Computed values

## Br2 F1 La1 [P63/mmc, no. 194]
r2SCAN+D3(BJ) results
volume: 26.8 Å³ per atom

## Ag1 F6 Tl1 V1 [F-43m, no. 216]
HSE06 results
remark: doubtful: the cells may be in different spin or electronic states, so their differences needn't come from the stated change
theoretical band gap: 0.00 eV

## Co3 Fe1 Pd1 [Imm2, no. 44]
HSE06 results
magnetic moment: 1.83 μB per atom

## N6 Ti1 W5 [P3m1, no. 156]
TASK results
theoretical band gap: 0.00 eV

## RuZr2N [Immm], on the lattice of TiZr2N
PBEsol results
density of states within about 0.2 eV of the Fermi level: 0.979 states/eV per atom
mean Fermi velocity: 2.424 10⁵ m/s

## As5 B6 Sb1 [Pm, no. 6]
GFN1-xTB (tight binding) results
bulk modulus: 151 GPa

## C18H14N2O2Se2 [P21/c]
SevenNet-0+D3(BJ) (machine-learned potential) results
formation energy: -0.10 eV per atom

## Se3 Sn4 Ta4 Te1 [I4mm, no. 107]
HSE06+D3(BJ) results
theoretical band gap: 0.00 eV

## Co1 Fe2 Pd8 [C2/m, no. 12]
PBEsol results
volume: 13.8 Å³ per atom

## C1 Cr1 Hf1 N1 [Imma, no. 74]
r2SCAN results
density of states within about 0.4 eV of the Fermi level: 0.185 states/eV per atom
spin polarisation near the Fermi level: 41.82 %
largest spin moment on one atom: 2.514 μB
energy relative to the I-4m2 order: -10.62 meV/atom

## Al2 Co3 Ir2 Pt1 [Pmmm, no. 47]
PBEsol results
volume: 12.7 Å³ per atom

## Bi2 Eu2 O1 Yb2 [I4/mmm, no. 139]
r2SCAN results
remark: 4f moments left out
spin polarisation near the Fermi level: 98.30 %
largest spin moment on one atom: 6.564 μB

## 4H-zinc sulfide, -3% [1-100] uniaxial strain
HSE06 results
lattice constant a: 3.760 Å
lattice constant c: 12.58 Å
density: 4.120 g/cm³
mean distance to the nearest neighbour: 2.327 Å
shortest distance from Zn to its first shell of neighbours: 2.327 Å
longest distance from Zn to its first shell of neighbours: 2.345 Å
observed: unstrained ZnS (4H, P63mc): a = 3.82, c = 12.48 Å; unstrained ZnS (wurtzite 2H, P63mc): density = 4.084 g/cm³ (X-ray density)

## Ge4 Rh6 Y1 [P-6m2, no. 187]
r2SCAN results
density: 9.777 g/cm³
mean distance to the nearest neighbour: 2.520 Å
lattice constant a: 7.155 Å
lattice constant c: 3.819 Å
mean distance from the Y site to its 12 nearest neighbours: 3.108 Å

## Zr4AgIn3 [P4/mmm]
r2SCAN results
bulk modulus: 103 GPa

## NbAs [Cmcm]
PBEsol results
elastic Debye temperature: 449.1 K
observed: NbAs (Weyl semimetal phase, I41md): Debye temperature = 450 K (single crystal, calorimetric, thermal relaxation calorimetry)

## Hf3VCo4 [P4/mmm]
r2SCAN results
remark: doubtful
volume: 14.9 Å³ per atom

## Al5 In2 N2 P5 [R3m, no. 160]
PBEsol results
volume: 18.7 Å³ per atom

## O4 Sn1 W1 [Pnna, no. 52]
PBEsol results
theoretical band gap: 0.86 eV
observed: band gap = 1.7 eV (α (orthorhombic), indirect, approximate)

## Ag2Se3 [R-3m]
HSE06+D3(BJ) results
volume: 19.5 Å³ per atom

## MnFeZrGe2 [I-4m2]
MVS results
density of states within about 0.2 eV of the Fermi level: 0.442 states/eV per atom
spin polarisation near the Fermi level: -15.58 %
largest spin moment on one atom: 3.142 μB

## Au1 Cu1 Fe2 O4 [P-6m2, no. 187], biaxially strained by +1.2% in the (0001) plane
r2SCAN results
magnetic moment: 1.25 μB per atom

## rock-salt zinc oxide, -1.5% [111] uniaxial strain, lateral dimensions fixed
rigid-ion Morse (force field) results
energy relative to the unstrained cell: 2.298 meV/atom
uniaxial stress, positive in tension: -5.466 GPa

## Sr2Cu2MgO2Se2 [I4/mmm], at 4 GPa
r2SCAN results
hole mass (harmonic mean over directions): 0.640 m_e